Simulation summary

CsI2 (space group C2/m), +2% equibiaxial strain in (100), other strain components zero | DFT (r2SCAN) | computed bandgap 1.9 eV
ScAlN2 (space group P4/mmm), at 8 GPa | hybrid DFT (HSE06) | computed bandgap 1.7 eV
Pb4S2SeTe (space group C2/m) | DFT (PBEsol) | E_form -0.5 eV/atom
Ga2AlAsSb2 (space group P3m1), at the lattice parameters of Ga2AlPSb2 | DFT (r2SCAN) | softest optical mode frequency at q = 0 (negative if unstable) 45.52 cm^-1
HfTiRuPtSb2 (space group Cc) | DFT (PBEsol) (remark: without LO-TO splitting) | highest Γ-point phonon frequency 254 cm^-1
Hf2Mn3Ir (space group R-3m), (11-20) plane strained biaxially by -1% | optPBE-vdW (remark: not the ground state) | magnetic moment 0.7 μB per atom
Sn3PbO8 (space group Pm) | DFT (r2SCAN) | mean Pb–neighbor distance (7 nearest neighbors) 2.222 Å | mean Sn–neighbor distance (7 nearest neighbors) 2.152 Å
BaCd2F6 (space group Immm) | DFT (PBEsol) | static ε_r 11
K3Mg2BiO6 (space group C2/m) | hybrid DFT (HSE06) | computed bandgap 3.7 eV
Na4BaAs2 (space group R-3m) | DFT (PBEsol) | C13 13.51 GPa | C33 44.07 GPa | C44 15.32 GPa | ν_VRH 0.240 | longitudinal sound velocity v_l (polycrystalline) 3.892 km/s | S-wave velocity of the polycrystalline material 2.276 km/s
Ag2AlBS4 (space group I-4), -1.5% biaxial strain in the (001) plane | DFT (PBEsol) | static ε_r 9
Au3Zn2Al (space group Cmmm) | hybrid DFT (HSE06) | softest optical mode frequency at q = 0 (negative if unstable) 12.07 cm^-1
Ni3Al2Bi (space group P-6m2) | revTPSS | computed bandgap 0.0 eV
Ge3Si3C2 (space group R3m) | optB88-vdW | DOS near E_F (about ±0.2 eV) 0.141 states/eV per atom
CaAl2As2 (space group R-3m), at the lattice parameters of CaIn2As2 | r²SCAN-L | computed bandgap 0.4 eV
gallium tantalate (GaTaO4) (space group Cmmm) | RS-DDH | computed bandgap 4.0 eV [expt.: GaTaO4 (P2/c): band gap 4.61 eV (powder, diffuse reflectance)]